Calculated properties

With r²SCAN, we obtain for Sr3Sn2O7 (strontium tin oxide) in No. 139 a theoretical smallest valence-to-conduction band gap at the same k-point of 3.446 eV.

Experiment gives CsI (Pm-3m) a band gap of 6.2 eV. With HSE06@PBE, we obtain for CsCl-type CsI in No. 221 a theoretical smallest valence-to-conduction band gap at the same k-point of 5.021 eV.

In experiments on unstrained SnS2 (CdI2 type (C6), P-3m1), the smallest direct gap is 2.88 eV (direct transition, optical absorption). Calculations on 2H-SnS2 (-2.4% isotropic strain within the (0001) plane) with HSE06@PBE yield a theoretical smallest valence-to-conduction band gap at the same k-point of 2.701 eV.

Experiment gives unstrained SiO2 (P42/mnm) an optical gap of 8.75 eV (single crystal, 290 K, optical absorption threshold). Calculations on SiO2 in No. 1 (-2.4% isotropic strain within the (001) plane) with PBE0@PBE yield a theoretical smallest valence-to-conduction band gap at the same k-point of 8.351 eV.

Calculations on LiHNb2O6 in No. 146 with GW (G0W0@PBE) yield a theoretical smallest valence-to-conduction band gap at the same k-point of 4.477 eV.

With HSE06, we obtain for SnPtS3Se in No. 156 a theoretical smallest valence-to-conduction band gap at the same k-point of 2.029 eV.

With PBE, we obtain for a two-dimensional (2D) nanosheet of Ga6Te3Se2S (both in-plane lattice constants changed by +2%) a theoretical smallest valence-to-conduction band gap at the same k-point of 1.362 eV.

Calculations on alpha-MgSO4 (-1.5% strain applied along the [010] axis) with PBE0@PBE yield a theoretical smallest valence-to-conduction band gap at the same k-point of 8.822 eV.